Calculated properties

RbAgSe3 [C2/c] was studied in r²SCAN+rVV10, where its energy above hull (E_hull) equals 37 meV/atom, its atomization energy per atom equals 2.92 eV per atom and its crystallographic density Dx equals 4.90 g/cm3. Within r²SCAN, La2Ni4ZnSi3 [P-4m2] is found to have a spectral width of the indefinite-permittivity range of 0.00 eV and a mean imaginary dielectric constant ε₂ due to interband transitions at wavelengths of 800 to 2500 nm of 32. Zr7Sn [Fm-3m] was studied in r²SCAN, where its D(EF) equals 1.29 per eV per atom. YCo3Zn2 [P6/mmm] was studied in r²SCAN, where its C11 equals 210 GPa, its C12 equals 97.1 GPa, its C13 equals 70.3 GPa, its C33 equals 246 GPa and its C44 equals 47.8 GPa. Within r²SCAN+rVV10 shifted to the HSE06 gap, TlCa2AcTe4 [P2/m] is found to have a theoretical absorption onset energy minus bandgap of 1.54 eV, a photon energy at which the direct absorption coefficient reaches 10 μm⁻¹ of 3.01 eV, an α_direct at λ = 589 nm of 0.42 per μm and a photovoltaic efficiency limit of a 0.5 μm film from direct optical transitions of 7.1 %. Within r²SCAN, HfGa2Al8 [Immm] is found to have a Vzz(Hf) of 7.10 ×10²¹ V/m², an EFG asymmetry (Hf) of 0.63, an absolute value of the nuclear quadrupole coupling constant of hafnium of 579 MHz, a highest-frequency Hf NQR line of 119 MHz, a Vzz(Ga) of -7.82 ×10²¹ V/m² and an EFG asymmetry (Ga) of 0.21. Within r²SCAN, ScPd4Au3 [I4/mmm] is found to have a Vzz(Sc) of 0.07 ×10²¹ V/m², an EFG asymmetry (Sc) of 0.00, an absolute value of the nuclear quadrupole coupling constant of scandium of 0.390 MHz, a highest-frequency Sc NQR line of 0.083 MHz, a Vzz(Pd) of -5.24 ×10²¹ V/m² and an EFG asymmetry (Pd) of 0.30. Within r²SCAN, Ni2Zn13 [P-1] is found to have a plasma frequency of 5.92 eV, a root-mean-square Fermi velocity of 8.47 ×10⁵ m/s, a product of resistivity and mean free path of 12.6 ×10⁻¹⁶ Ω m², a smallest principal plasma frequency of 5.35 eV, a maximum plasma frequency of 6.57 eV and a resistivity–mean free path product along the best axis of 11.0 ×10⁻¹⁶ Ω m². Within r²SCAN, ZnGa2Bi2 [P4/mbm] is found to have a CIE L* of 94, a CIELAB a* (+ red, − green) of 0.00, a yellowness (b*) of 2 and a C*ab of 2. FeCo2Pt6 [C2/m] was studied in HSE06, where its theoretical VBM–CBM gap equals 0.0 eV. AlAsTe [Pca2_1] was studied in r²SCAN, where its CBM effective mass equals 0.28 m_0. Within r²SCAN+rVV10, InBi [P6_3/m] is found to have a spectral width of the indefinite-permittivity range of 0.00 eV and a mean imaginary dielectric constant ε₂ due to interband transitions at wavelengths of 800 to 2500 nm of 75. Within r²SCAN+rVV10, Ni2MnTe3 [P21/m] is found to have a modulus of elasticity in shear of 16.7 GPa, a Young's modulus of 42.6 GPa, a Poisson ratio of 0.27, a crystallographic density Dx of 6.98 g/cm3, a K of 29.9 GPa and a universal anisotropy index (5G_V/GR + KV/KR − 6) of 0.79. Within r²SCAN+U, MnRhTaO6 [P4_2nm] is found to have a ⟨q_Bader⟩(Mn) of 2.05 e, a ⟨q_Bader⟩(Rh) of 1.50 e, a ⟨q_Bader⟩(Ta) of 3.02 e and a ⟨q_Bader⟩(O) of -1.10 e. Ti2Ni2Sn [Cmmm] was studied in r²SCAN, where its average volume of titanium atoms by Bader partitioning equals 10.8 Å^3, its average volume of nickel atoms by Bader partitioning equals 15.0 Å^3 and its average volume of tin atoms by Bader partitioning equals 25.0 Å^3. Within r²SCAN, ScMg2Pt [F-43m] is found to have a Re(ε) at 633 nm of 2.8 and an optical dielectric constant (imaginary part, 633 nm) of 9.5. Within r²SCAN, Hf2Ti3Fe2 [C2/m] is found to have an enthalpy of formation of 0.0 eV per atom. Fe3S4 [P-1] was studied in r²SCAN, where its net magnetization equals 0.5 μB/atom. Experimentally, Fe3S4 (Fd-3m) has a net moment of 0.534 μB/atom (at 5 K, from the saturation magnetisation, on a powder of microcrystals). Within r²SCAN+U, Y2NiMnO6 [C2/m] is found to have an average nickel spin moment with its induced spin polarisation included of 2 μB and an average manganese spin moment with its induced spin polarisation included of 3 μB. Within r²SCAN+rVV10, K3Np2VSe6 [C2/m] is found to have an enthalpy of formation of -1.6 eV per atom. SrAl12 [I4/mmm] was studied in r²SCAN, where its average volume of strontium atoms by Bader partitioning equals 18.5 Å^3 and its average volume of aluminum atoms by Bader partitioning equals 18.1 Å^3. Within r²SCAN+rVV10, C24H16Cd2N18 [P-1] is found to have a theoretical lowest direct bandgap of 1.92 eV. Y2ZrRu [Imm2] was studied in r²SCAN, where its plasma frequency equals 3.56 eV, its root-mean-square Fermi velocity equals 3.80 ×10⁵ m/s, its product of resistivity and mean free path equals 15.6 ×10⁻¹⁶ Ω m², its smallest principal plasma frequency equals 3.27 eV, its maximum plasma frequency equals 3.90 eV and its resistivity–mean free path product along the best axis equals 12.2 ×10⁻¹⁶ Ω m². Within r²SCAN+rVV10, RbKHfTe3 [P2_1/m] is found to have an absolute value of the nuclear quadrupole coupling constant of potassium of 2.18 MHz, a highest-frequency K NQR line of 1.10 MHz, a Vzz(Hf) of -8.24 ×10²¹ V/m², an EFG asymmetry (Hf) of 0.11, an absolute value of the nuclear quadrupole coupling constant of hafnium of 671 MHz and a highest-frequency Hf NQR line of 144 MHz. Within r²SCAN+rVV10, C18H12F4MnN2O6 [P-1] is found to have a net magnetization of 0.1 μB/atom. Mn2TaSe6 [C2/m] was studied in r²SCAN+rVV10, where its spontaneous magnetization equals 0.40 T and its spin polarization at the Fermi level equals 77 %. C12H13ClN2OS [P-1] was studied in r²SCAN+rVV10, where its energy above hull (E_hull) equals 217 meV/atom, its atomization energy per atom equals 4.79 eV per atom and its crystallographic density Dx equals 1.51 g/cm3. Mg3Zr [P4/nmm] was studied in r²SCAN, where its V/N equals 23 Å3/atom. Within r²SCAN, Pt2GaSn [Pnma] is found to have an ε2 at 3 eV excluding the intraband (Drude) term of 9.3 and an ε2 at 5 eV excluding the intraband (Drude) term of 9.7. Cs2TeSe4 [C2/m] was studied in r²SCAN+rVV10, where its C46 equals -3.8 GPa. Gd2Cl3 [C2/m] was studied in r²SCAN+rVV10, where its density of states effective mass for electrons equals 7.3 m_0, its effective DOS Nc (T = 300 K) equals 5e+20 cm⁻³, its energy of the next same-spin conduction band above the lowest conduction band equals 0.21 eV, its hole mass equals 4.3 m_0, its density of states effective mass of holes equals 6.5 m_0 and its effective density of states in the valence band at 300 K equals 4.1e+20 cm⁻³. CaNb2Ru3 [P4/mmm] was studied in r²SCAN, where its Vzz(Ca) equals -1.44 ×10²¹ V/m², its EFG asymmetry (Ca) equals 0.00, its absolute value of the nuclear quadrupole coupling constant of calcium equals 1.42 MHz, its highest-frequency Ca NQR line equals 0.305 MHz, its Vzz(Nb) equals 1.69 ×10²¹ V/m² and its EFG asymmetry (Nb) equals 0.00.